With r²SCAN0, we obtain for CaBe2O3 (Cmc21) a calculated band gap of 7.64 eV.

With DFT-r2SCAN, we obtain for La3NS3 (Pnma) a calculated band gap of 1.65 eV.

Calculations on terbium oxytelluride (No. 139) with r²SCAN+rVV10 (remark: 4f moments left out) yield a net magnetic moment of 0.00 μB/atom.

Calculations on NaMnF4 (No. 14) with r²SCAN+rVV10 yield a formation energy of -2.98 eV/atom.

With DFT-r2SCAN, we obtain for RhOF (P42/m) (gap: HSE06, wavelength: 589, thickness: 500) a calculated Kane energy of the transition across the least direct gap of 0.00 eV.

Calculations on Cs2FeO4 (C2/m) with r²SCAN+U yield a formation energy of -1.39 eV/atom.

With r²SCAN+rVV10, we obtain for boron monosulfide (No. 166) a density of 2.58 g/cm³, an energy above competing phases of 10 meV/atom and a cohesive energy of 5.17 eV/atom.

Calculations on RbPbBrCl2 (No. 127) with r²SCAN+rVV10 yield a density of 4.27 g/cm³, an energy above competing phases of 41 meV/atom and a cohesive energy of 3.27 eV/atom.

Calculations on SrHgSn (No. 156) with DFT-r2SCAN yield a shear modulus of 23.9 GPa and a Young's modulus of 59.3 GPa.

Calculations on TlAgSe (No. 62) with optB86b-vdW yield a volume of 24.3 Å³/atom. In experiments on TlAgSe (Pnma), the volume is 25.11 Å³/atom (diffraction).

Calculations on Mo2Ni3Si Laves phase with DFT-PBE yield a formation energy of -0.34 eV/atom.

Calculations on Cr3RhN (No. 221) (non-spin-polarized) with DFT-r2SCAN yield a volume of 10.8 Å³/atom.

Calculations on CsPbI3 (Cmcm) with r²SCAN+rVV10 yield a volume of 44.9 Å³/atom. In experiments on CsPbI3 (Pnma), the volume is 44.39 Å³/atom (293 K, diffraction).

Calculations on PaIrIn (P-62m) with DFT-r2SCAN yield a net magnetic moment of 0.00 μB/atom.

Calculations on Th2OsTe (No. 166) with DFT-PBE yield a net magnetic moment of 0.00 μB/atom.

Calculations on Cs2GdAlO4 (I-4) with DFT-r2SCAN yield a density of 5.21 g/cm³, an energy above competing phases of 63 meV/atom and a cohesive energy of 5.27 eV/atom.

Calculations on silver tetrafluoroaurate (No. 140) with r²SCAN+rVV10 yield a bulk modulus of 60 GPa.

Calculations on V5Ge3 (No. 140) with DFT-r2SCAN yield a volume of 13.8 Å³/atom. Experimentally, V5Ge3 (P63/mcm) has a volume of 14.23 Å³/atom (diffraction).

With r²SCAN+U+rVV10, we obtain for Rb2Mn2Pd3Br12 (No. 11) a formation energy of -0.98 eV/atom.

With HSEsol, we obtain for K3Se2Cl (No. 189) a volume of 33.8 Å³/atom.

Calculations on rhombohedral K2Sn2O3 (R-3m) with DFT-r2SCAN yield a formation energy of -1.58 eV/atom.

With DFT-HSE06, we obtain for TlAlO3 (No. 62) a volume of 10.2 Å³/atom.

Calculations on rubidium tetrafluoroaurate (No. 12) with DFT-r2SCAN yield a density of 4.99 g/cm³, an energy above competing phases of 14 meV/atom and a cohesive energy of 3.22 eV/atom. When RbAuF4 (KBrF4 type, I4/mcm) is measured, the density is 5.25 g/cm³ (powder, X-ray density).

Calculations on Co3Fe6Ga3O16 (Pm) with r²SCAN+U yield a formation energy of -1.73 eV/atom.

With GW (G₀W₀@r²SCAN), we obtain for Li2MgSiSe4 (I-4) (start: r²SCAN) a calculated band gap of 4.82 eV.

Calculations on K2MnPdF6 (P4/m) with r²SCAN+U yield a volume of 14.9 Å³/atom.

With r²SCANh, we obtain for Na2Nb4O11 (No. 1) a net magnetic moment of 0.00 μB/atom.

Calculations on hexagonal manganese antimonide with DFT-PBE yield a density of 7.23 g/cm³, an energy above competing phases of 6 meV/atom, a cohesive energy of 3.30 eV/atom and a states at Fermi level of 0.56 per eV per atom. Experimentally, MnSb (P63/mmc) has a density of 6.71 g/cm³ (hexagonal).

Calculations on Cs2TiBr6 (Fm-3m) with DFT-HSE06 yield a calculated least direct gap of 2.73 eV.

Calculations on LaPd2Al3 (No. 191) with DFT-r2SCAN yield a bulk modulus of 113 GPa.

Calculations on NaFe(PO4)(OH) (No. 2) with r²SCAN+U yield a largest atomic moment of 4.04 μB, a magnetisation of 0.00 T and a lead of parallel spins over the best other order of -65 meV per magnetic atom.

With r²SCAN+rVV10, we obtain for Ag3Au3Sb2S6 (No. 1) a formation energy of -0.17 eV/atom.